First-principles data

formula; symmetry; method; volume per atom [Å3/atom]; measured
Ca2AgCd3As4; Pm, No. 6; DFT-r2SCAN; 24; -
SiAs2Te4; R-3m, No. 166; r2SCAN+D4; 27; -
TiO2; Pbcn, No. 60; DFT-r2SCAN; 10; TiO2 (P42/mnm): volume 10.41 Å³/atom (diffraction)
Mg12TeS11; Cmmm, No. 65; DFT-r2SCAN; 18; -
Bi4Sb3Cl21; R3, No. 146; r2SCAN+rVV10; 29; -
Au6PbSn; P4/nmm; DFT-PBEsol; 20; -
BaMg2CdAl2Ge2O10F2; C2, No. 5; DFT-HSE06; 13; -
ScTiTaOs4Al; P4/mmm, No. 123; DFT-r2SCAN; 15; -
Hf2S3; Fddd, No. 70; DFT-r2SCAN; 20; -
Cu2CdGe3S8; C2, No. 5; DFT-r2SCAN; 21; -
EuMn2AsN; Cmcm, No. 63; DFT-r2SCAN; 16; -
W3Mo2N6; P63/mcm; DFT-r2SCAN; 11; -